First-principles data

r²SCAN predicts that La2Sc2Sn2N (I4/mmm) has a mean atomic volume of 25 A^3/atom.
DFT-LDA predicts that Ga2Al2B2Sb3P3 (C2) has a mean atomic volume of 20 A^3/atom.
GGA-PBEsol predicts that AgHg2InTe3Se (Cm) has a mean atomic volume of 32 A^3/atom.
HSE predicts that MgBeCu2F8 (P-1) has a mean atomic volume of 10 A^3/atom.
HSE gives Au2CdGeTe4 (I-42m) a mean atomic volume of 32 A^3/atom.
N12-SX gives zinc-blende ZnSe (F-43m) (at 1 GPa) a mean atomic volume of 23 A^3/atom. Experiment gives ZnSe (F-43m) at ambient pressure a volume of 22.55 Å³/atom (diffraction).
GGA-PBEsol predicts that Ta2O5 (C2/m) (at 3 gigapascals) has a mean atomic volume of 13 A^3/atom. Experiment gives Ta2O5 (Pmmm) at ambient pressure a volume of 12.73 Å³/atom (diffraction).
HSE gives CsMgAgS2 (Cmme) a mean atomic volume of 28 A^3/atom.
r2SCAN-L gives Na3AsS4 (I-43m) a mean atomic volume of 22 A^3/atom.
r²SCAN predicts that NiSi2P3 (Imm2) (+2% [100] uniaxial strain) has a mean atomic volume of 17 A^3/atom.
PET-OMat-S (machine-learned potential) predicts that La2CuGaAl6 (P4mm) has a mean atomic volume of 20 A^3/atom.
SOGGA11 predicts that orthorhombic NiGe (Pnma) has a mean atomic volume of 14 A^3/atom. Measurements on it find a volume of 13.40 Å³/atom (diffraction).
vdW-DF-cx predicts that TaP (Pnma) has a mean atomic volume of 16 A^3/atom.
PET-OMAD-S (machine-learned potential) gives Ge13C (I-4m2) a mean atomic volume of 21 A^3/atom.
PET-MAD-S 1.6 (machine-learned potential) gives TiPtSi (F-43m) ((110)-plane biaxial strain: +3%) a mean atomic volume of 17 A^3/atom.
r2SCAN+SOC predicts that MgPd5 (Cmmm) ((001)-plane biaxial strain: +1.2%) has a mean atomic volume of 15 A^3/atom.